Simulation summary

hafnium nickel antimonide (Hf6NiSb2) (P-62m, hexagonal); r²SCAN; shear modulus of elasticity 78 GPa; modulus of elasticity 195 GPa
magnesium nickel phosphide (MgNi3P2) (C2/m, monoclinic); r²SCAN; theoretical energy gap 0.00 eV
lanthanum yttrium oxide (La2YO3) (C2/m, monoclinic), (131) surface plane; r²SCAN+rVV10; work function Φ 2.82 eV
yttrium silicide (Y5Si3) (P63/mcm, hexagonal), B_i; r²SCAN; E_b of one added B atom -0.39 eV; relaxation volume Ω_rel of an interstitial boron atom 9.3 Å^3; difference in total cell magnetic moment (with minus without one interstitial B atom) 2.14 μB
thallium bismuth selenide (R-3m, rhombohedral), neutral V_Se; r²SCANh; vacancy-induced change in total magnetic moment 0.00 μB
L12 Cu3Al; revTPSS; net spin moment 0.00 μ_B/atom
LaPtAl intermetallic (Pnma, orthorhombic); r²SCAN; calculated density 9.18 g cm⁻³; energy above the convex hull of competing phases -21 meV atom⁻¹; E_coh 5.53 eV/atom; density of states at the Fermi level 0.42 per eV per atom
rubidium copper tantalum selenide (RbCu2TaSe4) (Ama2, orthorhombic); DD-r²SCANH with spin-orbit coupling; theoretical energy gap 3.11 eV
gallium aluminum nitride (GaAlN2) (P3m1, trigonal); G0W0 with spin-orbit coupling; theoretical energy gap 4.74 eV
MgHfCu4 intermetallic (F-43m, cubic); r²SCAN; shear modulus of elasticity 66 GPa; modulus of elasticity 170 GPa
LiLaBi intermetallic (P63/mmc, hexagonal); r²SCAN+rVV10; bulk modulus K 51 GPa
calcium aluminum tantalum oxide (CaAlTaO5) (C2/c, monoclinic); r²SCAN; shear modulus of elasticity 47 GPa; modulus of elasticity 126 GPa
defect chalcopyrite cadmium thiogallate; HSE06; atomic volume 23.1 A^3/atom; vs measured: volume 22.37 Å³/atom (diffraction)
Ruddlesden-Popper barium orthostannate; r²SCAN; net spin moment 0.00 μ_B/atom
CoGa4 (R-3m); r²SCAN+rVV10; E_f -0.07 eV/atom
Ag2CdSnSeS3 (Cm, monoclinic), neutral V_Se; r²SCAN+rVV10; vacancy-induced change in total magnetic moment 0.00 μB
MnFe3Al4 intermetallic (I4/mmm, tetragonal), (101) surface plane; r²SCAN; surface energy γ 1.71 J/m²
lithium iron phosphide (LiFeP) (P4/nmm, tetragonal); PBEsol, for its lowest face; specific surface energy 0.48 J/m²; electron work function 2.94 eV
niobium palladium selenide (NbPd15Se32) (P1, triclinic); r²SCAN; calculated density 6.96 g cm⁻³; energy above the convex hull of competing phases 57 meV atom⁻¹; E_coh 3.42 eV/atom; density of states at the Fermi level 0.20 per eV per atom
HfTi2N3 (Immm); r²SCAN; atomic volume 10.3 A^3/atom
Ca5Zr3F22 (P21212); HSE06; theoretical energy gap 7.79 eV
Mg2ZnSeS2 (Cmc21), S vacancy; the study of a defect in DD-RSH-CAM (with r²SCAN's lattice and size correction); defect acceptor level above the VBM (DD-RSH-CAM) 4.42 eV; distance of the deepest charge transition level from the closer band edge, calculated with DD-RSH-CAM 2.09 eV; donor ionization energy of the anion vacancy relative to the conduction band edge from DD-RSH-CAM 2.09 eV
BaSrGdNbO6 (P21), (110) surface; r²SCAN+rVV10; surface energy γ 1.23 J/m²
MgIn8Ga16Al6TeO48 (C2), no spin; r²SCANh; atomic volume 11.2 A^3/atom